C4H5N9Zn (P21/c): theory against experiment

Volume. Calculations give 10.84 Å³/atom with r²SCAN+rVV10. In the lab it is 11.71 Å³/atom (296 K, diffraction).